Computed values

We ran r2SCAN meta-GGA on SiGe [P-3m1] and found that its volume is 21.3 A^3/atom.
When tantalum diarsenide (TaAs2) [I4/mmm] is calculated with DFT (PBEsol), the volume is 16.3 A^3/atom.
When B1 lithium hydride (at 20 GPa) is calculated with PET-OMAD-S (machine-learned potential) (remark: without LO-TO splitting), the top zone-centre optical mode is 936 cm-1. Experiment gives LiH (Fm-3m) at ambient pressure a highest zone-centre phonon of 590.4 cm⁻¹ (zone-centre TO phonon).
When SrZn2N2 [P-3m1] is calculated with PET-OMAD-S (machine-learned potential), the incompressibility is 120 GPa.
We ran DFT (PBE) on rock-salt TiN [Fm-3m] and found that its density of states within about 0.4 eV of the Fermi energy is 0.401 states/eV per atom.
When GaBP2 [P-4m2] is calculated with PET-MAD-S 1.6 (machine-learned potential) (remark: doubtful: the cell and its end members may not have kept one structure), the BP–GaP mixing energy (F-43m endmembers as reference) is 223.3 meV/atom.
When AlBN2 [R3m] (-1.6% biaxial strain in the (0001) plane) is calculated with DFT (PBEsol), the G_VRH is 152.0 GPa, the Young's modulus (Voigt–Reuss–Hill average) is 386.0 GPa, the c11 is 500.5 GPa, the c12 is 184.2 GPa and the c13 is 110.0 GPa.
We ran DFT (PBEsol) on Ta3TiC4 [P4/mmm] (remark: without LO-TO splitting) and found that its top zone-centre optical mode is 696 cm-1.
We ran DFT (PBEsol) on GaBNP [P3m1] (+3% biaxial strain in the (0001) plane, other dimensions held) and found that its calculated E_gap is 0.26 eV.
We ran DFT-LDA on B2AlN3 [Imm2] (remark: doubtful) and found that its mh* (harmonic average over directions) is 0.787 m_e.
When indium antimonide (InSb) [F-43m] (on the lattice of GaSb) is calculated with r2SCANh, the calculated E_gap is 1.59 eV. When unstrained InSb (zincblende, F-43m) is measured, the band gap is 0.18 eV (298 K).
We ran SCC-DFTB (tight binding) on C [Fd-3m] and found that its me* is 0.37 m_e. Experimentally, it has an electron mass of 0.386 m_e (diamond, single crystal, conductivity, time-resolved cyclotron resonance).